Calculated properties

MACE-MPA-0 (machine-learned potential) predicts that orthorhombic AgMnSe4Ti in Imma, no. 74 has a shear modulus (Hill average) of 13.29 GPa, a Young's modulus (Hill average) of 36.94 GPa, a Poisson's ratio (Hill average) of 0.390, a longitudinal speed of sound in a polycrystal of 3.685 km/s, a transverse speed of sound in a polycrystal of 1.563 km/s and an elastic Debye temperature of 185.1 K.
mBEEF predicts that tetragonal BaCu2EuF2Se2 in P4mm, no. 99 ((001) in-plane biaxial strain of +2%) has a computed band gap of 0.63 eV.
WC predicts that cubic GeTe in Fm-3m (at 4 GPa) has a volume of 24.4 Å³ per atom. When GeTe (Fm-3m) at ambient pressure is measured, the volume is 27.27 Å³/atom (diffraction).
r²SCAN+D4 predicts that cubic SrO2 (strontium dioxide) in Pa-3, no. 205 has a hole mass (harmonic mean over directions) of 1.663 m_e.
DFT-PBEsol predicts that ScSbY2O6 in R3 has a formation energy of -3.01 eV per atom.
vdW-DF gives hexagonal CdFGeKO3 in P-6m2, no. 187 (keeping the KSrGeO3F lattice) (remark: doubtful) a hole mass (harmonic mean over directions) of 3.275 m_e.
DFT-PBEsol predicts that Gd2MoO2 in I4/mmm has a density of states within about 0.2 eV of the Fermi level of 0.723 states/eV per atom, a spin polarisation near the Fermi level of -77.59 % and a largest spin moment on one atom of 6.804 μB.
WC predicts that cubic Al6Mg2N in Fm-3m, no. 225 (keeping the Mg2Sc6N lattice) has a density of states within about 0.2 eV of the Fermi level of 0.425 states/eV per atom.
WC predicts that monoclinic Mo2S4Ta in C2/m, no. 12 has a density of states within about 0.2 eV of the Fermi level of 0.380 states/eV per atom.
r²SCAN+D4 gives monoclinic Br8C10 in P2_1/c, no. 14 (remark: doubtful: it relaxed to a cell whose proportions differ from the given one's by over 8%) a computed smallest direct gap of 2.034 eV.
PBEsol+SOC predicts that monoclinic Ni4Rh3 in C2/m, no. 12 has a density of states within about 0.2 eV of the Fermi level of 1.873 states/eV per atom.
PET-OMat-S (machine-learned potential) gives triclinic CoFe10Mn in P-1, no. 2 a lowest optical phonon at the zone centre (negative if imaginary) of 169.3 cm⁻¹.
sX-LDA predicts that rock-salt BaO in Fm-3m (+3% shear strain between [001] and [110]) has a computed smallest direct gap of 2.835 eV, an energy relative to the unstrained cell of 2.066 meV/atom and a shear stress of 1.121 GPa. In the lab, unstrained BaO (NaCl type, Fm-3m) shows a smallest direct gap of 3.98 eV (single crystal, 2 K, direct gap at X point).
DFT-r2SCAN predicts that LaCmBr3Cl3 in P-6 (-1.5% uniaxial strain along [11-20]) has a largest spin moment on one atom of 6.538 μB.
MVS gives tetragonal Fe2B (iron hemiboride) in I4/mcm, no. 140 a net magnetic moment of 1.54 μB per atom. Measurements on it find a saturation moment per atom of 1.27 μB (0 K, absolute saturation).
DFT-r2SCAN gives orthorhombic Au2Cu3NiSn2 in Amm2, no. 38 an elastic Debye temperature of 192.2 K.
PBEsol+SOC predicts that GdAgS2 in R-3m has a net magnetic moment of 1.74 μB per atom.
DFT-r2SCAN gives TaNbN2 in P3m1 a volume of 13.1 Å³ per atom.
MACE-MPA-0 (machine-learned potential) predicts that Ca2Pd3AgIn4 in P-4m2 (remark: without LO-TO splitting) has a highest zone-center phonon frequency of 176 cm⁻¹.
vdW-DF-cx predicts that monoclinic I4NbZn in C2/m, no. 12 has a formation energy of -0.75 eV per atom.
rMGGAC predicts that triclinic C2F6Hg2O6S2 in P-1, no. 2 (P = 6 GPa) has a computed band gap of 3.91 eV.
DFT-PBEsol gives hexagonal CCdCsFO3 in P-6m2, no. 187 a mean electron effective mass of 0.38 electron masses.
DFT (LDA) predicts that monoclinic Ge2Nb2Si4W in C2/m, no. 12 (+3% [001] uniaxial strain, lateral dimensions fixed) has a density of states within about 0.2 eV of the Fermi level of 0.286 states/eV per atom.
AM05 gives Ti4GaSiC2 in P-6m2 a density of states within about 0.2 eV of the Fermi level of 0.356 states/eV per atom.